DFT results

[r²SCAN] Cs₃Mo₅S₁₀Cl₃ (P2₁): ρ = 3.66 g/cm^3, energy above the convex hull of competing phases = 39 meV atom⁻¹, cohesion energy = 4.33 eV/atom
[r²SCAN] Cs₃Rb₄PdP₂ (Cmcm): ρ = 2.29 g/cm^3, cohesion energy = 1.88 eV/atom, Fermi-level density of states = 0.497 per eV per atom
[r²SCAN] Co₂ZnSi (Fm3̄m): V/N = 10.8 Å³ per atom
[GGA-PBE] La₃Ti₄O₁₂ (Im3̄): net magnetization = 0.00 μ_B/atom
[r2SCAN+rVV10] RbFeAs (P4/nmm): ρ = 4.94 g/cm^3, cohesion energy = 3.27 eV/atom
[r2SCAN+rVV10] MnNiBi (P4/nmm): V/N = 18.1 Å³ per atom
[r2SCAN+D4] LuPtI (R3̄m): V/N = 28.3 Å³ per atom
[r²SCAN] FeZrF₆ (C2/m): net magnetization = 0.00 μ_B/atom
[r²SCAN] half-Heusler TiIrSb (F4̄3m): V/N = 19.3 Å³ per atom
[r²SCAN] Cs₂RbHgF₆ (Fm3̄m) (remark: the magnetic order is undecided): largest atomic magnetic moment = 0.33 μ_B, magnetisation μ_0M = 0.05 T, FM stabilisation energy against the most favourable competing order = 0.0 meV per magnetic atom
[HSE] wurtzite BeO (P6₃mc): V/N = 6.8 Å³ per atom [expt.: volume 6.90 Å³/atom (diffraction)]
[r²SCAN] Na2CoO3 (Cmc21): ρ = 3.03 g/cm^3, energy above the convex hull of competing phases = 17 meV atom⁻¹, cohesion energy = 4.02 eV/atom
[r2SCAN+U] KFeO2 (Pnma): ρ = 3.21 g/cm^3, energy above the convex hull of competing phases = 17 meV atom⁻¹
[GW (G₀W₀@r2SCAN)] 2H-MoS₂: computed band gap E_g = 1.42 eV
[r2SCAN+U] MnReF₆ (R3̄): V/N = 14.1 Å³ per atom
[r2SCAN+U] Ra2NiPoO6 (R-3m): net magnetization = 0.00 μ_B/atom
[HSE] BaCuP (P6₃/mmc): V/N = 23.6 Å³ per atom
[r²SCAN] Ru₂Ga₃ (I4/mmm), non-spin-polarized: rigidity modulus = 74 GPa, Young's modulus E = 197 GPa
[RPBE against the same mixture] WFe4Al3 (Im-3m), compare: mixture: RPBE energy relative to the mixture of competing phases = -41 meV atom⁻¹
[r²SCAN] YPtSn (F4̄3m): E_f = -1.13 eV/atom
[PBEsol, quasi-harmonic to first order] BaNi2Ge2 (C2/m): average linear thermal expansion coefficient at 300 K (PBEsol) = 13.5 ×10⁻⁶ K⁻¹, PBEsol mean coefficient of linear thermal expansion (CLTE) between 300 and 1000 K = 13.9 ×10⁻⁶ K⁻¹, average Grüneisen parameter at 300 K (PBEsol) = 1.15
[GGA-PBE] Ce₂RuAl₃ (R3̄m): E_f = -0.49 eV/atom
[r2SCAN+U fit to orders] K₂MgCrF₆ (P4/mmm), transition: Néel: paramagnetic Curie temperature θ_p by total-energy mapping of magnetic orders = -31 K
[r2SCAN, Reuss's bound at 300 K] LiAuF₆ (R3̄): B_R (300 K, r2SCAN) = 16 GPa
[r2SCANh] Sr₂InTaO₆ (R3̄): E_f = -2.98 eV/atom
[r²SCAN] Sr₆CoInSi (Immm): net magnetization = 0.31 μ_B/atom
[r²SCAN] Ru₂Al₃ (P3̄m1): compression modulus = 161 GPa
[r2SCAN+rVV10] Li2Pt(OH)6 (P312): ρ = 4.50 g/cm^3, energy above the convex hull of competing phases = 78 meV atom⁻¹, cohesion energy = 3.89 eV/atom
[r²SCAN] AlGeS (R3̄m) (remark: the crystal is unstable): reaction energy for loss of solid sulfur = 2.00 eV per S atom
[r²SCAN] Ca₃Cu₄ (R3̄m): V/N = 23.5 Å³ per atom
[r²SCAN] NaPb₂PdF₁₁ (P1): ρ = 5.62 g/cm^3, energy above the convex hull of competing phases = 42 meV atom⁻¹, cohesion energy = 3.47 eV/atom
[HSE] PdO₂ (P4₂/mnm): V/N = 10.4 Å³ per atom